DFT results

With r2SCAN, we obtain for CaMg₂ (P6₃/mmc, hexagonal) a volume of 28.3 Å³/atom. In the lab, it shows a volume of 28.62 Å³/atom (diffraction).

With r²SCAN+rVV10, we obtain for CaPb₃Br₈ (Pm3̄m, cubic) a volume of 31.9 Å³/atom.

With r²SCAN+rVV10, we obtain for NaBeSnF7 (P21/c) a volume of 13.5 Å³/atom.

Calculations on Cs₃H₂(SH) (Pmm2, orthorhombic) with r²SCAN+rVV10 yield a volume of 28.3 Å³/atom.

With HSE06, we obtain for Al(CN₂)F (Pmmm, orthorhombic) a volume of 11.0 Å³/atom.

Calculations on Ac2ZnO4 (I4/mmm) with HSE06 yield a volume of 16.0 Å³/atom.

With r²SCAN+rVV10, we obtain for LiCdBSe₃ (P2₁, monoclinic) a volume of 22.8 Å³/atom.

Calculations on RbAgZn (P4/nmm, tetragonal) with PBE yield a volume of 32.6 Å³/atom.

Calculations on NaTaO₂ (P6₃/mmc, hexagonal) with HSE06 yield a volume of 10.8 Å³/atom.

With r2SCAN, we obtain for Pt2HfAl (P63/mmc) a volume of 16.9 Å³/atom.

With r2SCAN, we obtain for BiNbSe₂ (P6₃/mmc, hexagonal) a volume of 24.4 Å³/atom.

With r2SCAN, we obtain for Cs2HfCl6 (P-3m1) a volume of 31.8 Å³/atom.

Calculations on RbAuI₂ (C2/m, monoclinic) with r²SCAN+rVV10 yield a volume of 39.5 Å³/atom.

Calculations on BaAgGe (P6₃/mmc, hexagonal) with r2SCAN yield a volume of 28.9 Å³/atom.

With r2SCAN, we obtain for YRu4P12 (Im-3) a volume of 15.3 Å³/atom.

Calculations on LiMgBS3 (P6322) with r2SCAN yield a volume of 16.4 Å³/atom.

Calculations on TaRuAs (F4̄3m, cubic) with PBEsol yield a volume of 17.2 Å³/atom.

With r²SCAN+rVV10, we obtain for KLiCdSe2 (P3m1) a volume of 25.7 Å³/atom.

Calculations on Ba₂SiP₄ (I4̄2d, tetragonal) with r²SCAN+rVV10 yield a volume of 25.8 Å³/atom.

With r2SCAN, we obtain for Sn₁₂As₂P₇ (P3̄m1, trigonal) a volume of 23.6 Å³/atom.

With r²SCAN+rVV10, we obtain for CuInSnTe₄ (I4̄, tetragonal) a volume of 32.3 Å³/atom.

Calculations on PdSb₆P (R3̄m, rhombohedral) with LDA yield a volume of 24.0 Å³/atom.

Calculations on LaAgOF₂ (Pnma, orthorhombic) with r2SCAN yield a volume of 17.1 Å³/atom.

With r²SCAN+rVV10, we obtain for Tl2SiCl6 (Fm-3m) a volume of 24.5 Å³/atom.